Calculations on tetragonal O6 Sr2 Ti1 Zr1 [#123] with HSE yield a calculated lowest direct bandgap of 3.699 eV. With LDA+SOC, we obtain for trigonal Al1 Ga2 N3 [#156] (+4.5% equibiaxial strain in (0001)) a calculated lowest direct bandgap of 1.754 eV. As measured, Al1 Ga2 N3 (alloy, P63mc) has a band gap of 4.09 eV (film, photoluminescence peak).